Computed values

CsMgScSe2S [P21/m, No. 11] was studied in r2SCAN+rVV10, where its D_calc equals 3.77 g/cm^3, its signed distance to the hull of all other phases (positive above) equals 54 meV per atom and its E_coh equals 4.30 eV per atom.
Within r2SCAN, the (001) Mn5Rh4Au4Sn surface [Pmmn, No. 59] is found to have a H adsorption energy (r2SCAN) of -0.10 eV, an O adsorption energy (r2SCAN) of 1.94 eV and an E_ads(H) − E_ads(O) (r2SCAN) of -2.04 eV.
Within r2SCAN+rVV10, Sb [Cmce, No. 64] (spin-paired calculation) is found to have a D_calc of 6.34 g/cm^3, an E_coh of 2.76 eV per atom and a DOS at the Fermi level of 0.087 per eV per atom. Experiment gives Sb (grey, R-3m) a density of 6.69 g/cm³. Experiment gives Sb (rhombohedral, R-3m) a cohesive energy of 2.75 eV per atom.
the (110) Ti4NiCd4 surface [I4/mmm, No. 139] was studied in r2SCAN, where its E_vac − E_F equals 3.95 eV.
K4Bi2S [C2/m, No. 12] was studied in r2SCAN+rVV10, where its formation energy per atom equals -0.77 eV per atom.
Within r2SCAN+D4, Bi(HSeO3)(SeO3) [Cmc21, No. 36] is found to have a magnetization M of 0.00 μB/atom.
Ti3B4 [Immm, No. 71] was studied in r2SCAN, where its modulus of rigidity (G) equals 226 GPa and its Young's modulus equals 513 GPa.
GdBi17Sb6Se36 [Pm, No. 6] was studied in r2SCAN+rVV10, where its cell volume per atom equals 29.2 Å³ per atom.
Ca15Rh(O2)16 [C2, No. 5] was studied in r2SCAN (remark: the magnetic order is undecided), where its magnetization M equals 0.06 μB/atom.
Within r2SCAN, the (10-10) LiFeO2 surface [P63mc, No. 186] (remark: may be polar) is found to have a surface energy of 1.78 J m-2.
Within r2SCAN, CuTi19N20 [Imma, No. 74] is found to have a magnetization M of 0.00 μB/atom.
Within r2SCAN, the (221) γ′-Ni3Al surface [Pm-3m, No. 221] is found to have an E_vac − E_F of 4.54 eV.
Within r2SCAN+rVV10, SrCa2Ni3 [C2/m, No. 12] is found to have a formation energy per atom of -0.06 eV per atom.
Within DD-r2SCANH, Mg2SiO4 [Cmc21, No. 36] is found to have a calculated band gap of 8.78 eV. Measurements on Mg2SiO4 (Pnma) find an optical gap of 8.4 eV (optical absorption and reflectivity).
CdInSbTe [R3m] was studied in HSE06+D3, where its calculated band gap equals 1.00 eV.
Ta2FeRu3Al2 [P-4m2, No. 115] was studied in r2SCAN, where its modulus of rigidity (G) equals 149 GPa and its Young's modulus equals 375 GPa.
Within r2SCAN, the (010) Sm4Re3Al5 surface [C2, No. 5] is found to have a surface energy of 1.69 J m-2.
Within r2SCAN, Si8BC6N [P-42m] is found to have a cell volume per atom of 10.5 Å³ per atom.
Within r2SCAN, Y4O [P-3m1, No. 164] is found to have a D_calc of 4.57 g/cm^3, a signed distance to the hull of all other phases (positive above) of 56 meV per atom, an E_coh of 5.10 eV per atom and a DOS at the Fermi level of 0.60 per eV per atom.
LiCrSiO4 [P4122, No. 91] was studied in r2SCAN+U, where its cell volume per atom equals 8.9 Å³ per atom.
Within derived from a search for surface states (r2SCAN+rVV10), ZnBeSe2 [I-42d] (remark: may differ on a face or cut of like energy) is found to have a semi-local surface gap normalised to the bulk value, E_g,surf/E_g,bulk of 96 %.
Within G0W0 from r2SCAN, before the exciton, spinel Na2WO4 is found to have a calculated G0W0 band gap without excitonic effects of 7.87 eV.
CaFe4Ga2 [P42/mnm, No. 136] was studied in r2SCAN, where its cell volume per atom equals 15.6 Å³ per atom.
Within r2SCAN, the (221) W2NiRu surface [Cmcm, No. 63] (spin-paired calculation) is found to have a surface energy of 3.05 J m-2.
Within r2SCAN+rVV10, NaGd2O2 [I4/mmm] is found to have a modulus of rigidity (G) of 20 GPa and a Young's modulus of 49 GPa.
Mg2CoNiIr2 [Ama2, No. 40] was studied in r2SCAN, where its D_calc equals 10.50 g/cm^3, its signed distance to the hull of all other phases (positive above) equals 29 meV per atom, its E_coh equals 4.77 eV per atom and its DOS at the Fermi level equals 0.42 per eV per atom.
Within r2SCAN, LiCuGa2S4 [I-42m, No. 121] is found to have a formation energy per atom of -0.94 eV per atom.
Within r2SCAN+rVV10, BeSiP2 [I-42d, No. 122] is found to have a modulus of rigidity (G) of 76 GPa and a Young's modulus of 183 GPa.
the (203) La3CoGa2 surface [P4/mmm, No. 123] was studied in r2SCAN, where its E_vac − E_F equals 2.93 eV.
Within r2SCAN, quartz-type BPO4 [P3121, No. 152] is found to have a modulus of rigidity (G) of 89 GPa and a Young's modulus of 204 GPa.
Ga3IrO6 [P21/m, No. 11] was studied in r2SCAN, where its formation energy per atom equals -1.69 eV per atom.
LaTh2Ru3 [Pmmn] was studied in r2SCAN, where its D_calc equals 11.14 g/cm^3 and its DOS at the Fermi level equals 0.62 per eV per atom.